First-principles data

crystal & symmetry & case & theory & result & observed \\
\hline
ordered PbS₀.₅Se₀.₅ & R-3m & - & PBE & calculated energy gap 0.58 eV & PbS0.5Se0.5 (alloy, Fm-3m): band gap = 0.33 eV (300 K) \\
(100) In₃P₂Sb surface & Imm2 & 8.6 Å thick film & PBEsol & E_vac − E_VBM 4.99 eV & - \\